{"formula": "trigonal NiCo2Si6", "sg": "P-3m1, no. 164", "case": "(10-10) surface, t_film = 6.6 Å", "xc": "DFT (PBE)", "surface energy γ [J/m^2]": 1.80}
{"formula": "tetragonal TaYO4", "sg": "I-4m2, no. 119", "case": "(100) surface, t_film = 4.0 Å", "xc": "revPBE", "E_vac − E_VBM [eV]": 6.65}
{"formula": "monoclinic GeSi2N4", "sg": "P2_1/m, no. 11", "case": "oxygen on the nitrogen site (ON) (site 2 of 4), 1/16 substitution", "xc": "DFT-LDA", "total spin magnetic moment of the cell [μ_B]": 1, "largest atomic spin magnetic moment [μ_B]": 0.633}
{"formula": "cubic Na3SbSe4", "xc": "MACE-MPA-0 (machine-learned potential)", "V/N [Å³ per atom]": 27.3, "measured": "volume = 26.38 Å³/atom (diffraction)"}
{"formula": "rhombohedral Zn5SeTe4", "sg": "R3m, no. 160", "case": "(11-20) surface, t_film = 6.4 Å", "xc": "DFT (r2SCAN)", "electron affinity (EA) [eV]": 3.55}
{"formula": "monoclinic VTiSi4", "sg": "P2/c, no. 13", "xc": "DFT-LDA", "a [Å]": 5.792, "b [Å]": 4.630, "lattice parameter c [Å]": 5.773}
{"formula": "stishovite (SiO2)", "sg": "P42/mnm", "case": "(100) surface, 4.2 Å film", "xc": "HSE06@PBE", "theoretical smallest direct gap [eV]": 6.534, "measured": "bulk SiO2 (P42/mnm): optical gap = 8.75 eV (single crystal, 290 K, optical absorption threshold)"}
{"formula": "FeB-type HfSi", "case": "neutral interstitial boron (B_i), 32-atom host supercell, Si-rich regime", "xc": "RPBE", "remark": "doubtful: it includes the strain energy of another functional's geometry", "formation energy [eV]": 1.82}
{"formula": "rhombohedral Ti2CN", "sg": "R-3m, no. 166", "case": "boron on the carbon site (BC), 1/7 substitution", "xc": "DFT (PBEsol)", "a [Å]": 3.009, "lattice parameter c [Å]": 14.80, "mean distance between the dopant and its 6 nearest neighbours [Å]": 2.160, "relative change in mean atomic volume [%]": 0.790}
{"formula": "corundum-type In2O3", "case": "(0001) surface, t_film = 9.7 Å", "xc": "DFT (PBE)", "electron affinity (EA) [eV]": 5.17, "measured": "In2O3 (Ia-3): electron affinity = 4.5 eV"}
{"formula": "orthorhombic AgAu2Pt3", "sg": "Amm2, no. 38", "case": "(010) surface, t_film = 8.3 Å", "xc": "BLYP", "remark": "doubtful", "DOS near EF (about ±0.2 eV) [states/eV per atom]": 0.662}
{"formula": "monoclinic SnGeSe2S2", "sg": "C2, no. 5", "xc": "PBE+D3(BJ)", "V/N [Å³ per atom]": 26.6}
{"formula": "Ga4Te2SeS", "sg": "Cm", "case": "sheet, 3 layers", "xc": "PBE+D3(BJ)", "mean nearest-neighbor separation [Å]": 2.481, "thickness between the outermost atoms [Å]": 21.47, "mean interlayer spacing ⟨d⟩ [Å]": 8.131}
{"formula": "rhombohedral Au3Rb2KSb2", "sg": "R-3m, no. 166", "xc": "DFT (PBEsol)", "calculated density [g cm⁻³]": 6.858, "mean nearest-neighbor separation [Å]": 3.047, "a [Å]": 6.349, "lattice parameter c [Å]": 21.73, "average nearest-neighbor distance around Rb (CN = 14) [Å]": 3.728, "average nearest-neighbor distance around K (CN = 14) [Å]": 4.058}
{"formula": "orthorhombic BiLiCl2Br2", "sg": "Cmmm, no. 65", "case": "neutral lithium vacancy (VLi), supercell size: 24 atoms, reference: pure elements", "xc": "MACE-MPA-0+D3(BJ) (machine-learned potential)", "formation energy [eV]": 3.69}
{"formula": "pyrite-type RhSe2", "sg": "Pa-3, no. 205", "case": "antimony on the selenium site (SbSe), with 12.5% antimony", "xc": "DFT (PBE)", "DOS near EF (about ±0.4 eV) [states/eV per atom]": 0.575}
{"formula": "trigonal InScAlN3", "sg": "P3m1, no. 156", "case": "neutral interstitial hydrogen (H_i), supercell size: 24 atoms, reference: pure elements", "xc": "DFT (PBEsol)", "remark": "doubtful: it includes the strain energy of another functional's geometry", "formation energy [eV]": 1.74}
{"formula": "trigonal Al3YLa2O9", "sg": "P-3m1, no. 164", "xc": "DFT (PBE)", "harmonic average of the effective mass of holes over crystal directions [m0]": 0.856}
{"formula": "cubic AlAgRbKF6", "sg": "F-43m, no. 216", "xc": "DFT (PBE)", "remark": "doubtful", "harmonic average of the effective mass of holes over crystal directions [m0]": 5.337}
{"formula": "wurtzite CdSe", "case": "(11-20) surface, t_film = 4.3 Å", "xc": "PBE0@PBE", "electron affinity (EA) [eV]": 3.17, "measured": "CdSe (wurtzite, P63mc): electron affinity = 4.95 eV (300 K)"}
{"formula": "AlBN2", "sg": "Amm2", "xc": "rVV10", "calculated density [g cm⁻³]": 2.437, "mean nearest-neighbor separation [Å]": 1.559, "a [Å]": 6.451, "b [Å]": 8.494, "lattice parameter c [Å]": 4.910, "average nearest-neighbor distance around B (CN = 3) [Å]": 1.497}
{"formula": "baddeleyite (ZrO2)", "case": "(001) surface, t_film = 5.2 Å", "xc": "DFT (PBE)", "electron affinity (EA) [eV]": 3.09, "measured": "ZrO2 (phase not stated): electron affinity = 2.07 eV"}
{"formula": "Hg2SeTe", "sg": "P3m1", "case": "(11-20) surface, 8.8 Å film", "xc": "HSEsol", "theoretical smallest direct gap [eV]": 1.448}
{"formula": "rhombohedral Al3InO6", "sg": "R3, no. 146", "case": "neutral indium vacancy (VIn), supercell size: 40 atoms, reference: pure elements", "xc": "DFT (r2SCAN)", "formation energy [eV]": 8.29}
{"formula": "orthorhombic MoWSi4", "sg": "Cmmm, no. 65", "xc": "WC", "remark": "doubtful", "DOS near EF (about ±0.2 eV) [states/eV per atom]": 0.088}
{"formula": "hexagonal BP", "sg": "P-6m2, no. 187", "case": "neutral antisite boron on the phosphorus sublattice (BP) (site 2 of 2), supercell of 36 atoms", "xc": "HSEsol", "theoretical HOMO-LUMO energy gap ΔEHL [eV]": 0.192, "total spin magnetic moment of the cell [μ_B]": 0.012, "largest atomic spin magnetic moment [μ_B]": 0.002}
{"formula": "TaNbSi4", "sg": "P2", "case": "Hf substituting for Nb (site 1 of 2), 1 in 6", "xc": "DFT (PBEsol)", "substitutional energy [eV]": 0.17}
{"formula": "monoclinic Bi2Sb2SeTe5", "sg": "Pm, no. 6", "case": "isolated sheet, layer count 2", "xc": "vdW-DF-cx", "effective mass of electrons [m0]": 0.09}
{"formula": "trigonal WSeS", "sg": "P3m1, no. 156", "case": "bismuth on the selenium site (BiSe) (site 3 of 3), with 16.7% bismuth", "xc": "DFT (r2SCAN)", "remark": "doubtful", "total spin magnetic moment of the cell [μ_B]": 0.225, "largest atomic spin magnetic moment [μ_B]": 0.088}
{"formula": "cubic AgSe3", "sg": "Im-3m, no. 229", "xc": "DFT (r2SCAN)", "remark": "doubtful: it includes the strain energy of another functional's geometry", "formation energy per atom [eV/atom]": 0.04}
{"formula": "AlN", "sg": "F-43m", "xc": "HSE06@PBE", "theoretical smallest direct gap [eV]": 5.507, "measured": "AlN (F-43m): smallest direct gap = 5.93 eV (film, spectroscopic ellipsometry)"}
{"formula": "zincblende ZnSe", "case": "(110) surface, t_film = 5.9 Å", "xc": "hybrid DFT (HSE06)", "electron affinity (EA) [eV]": 3.42, "measured": "electron affinity = 4.12 eV ((110) face, photoemission ionisation energy minus band gap)"}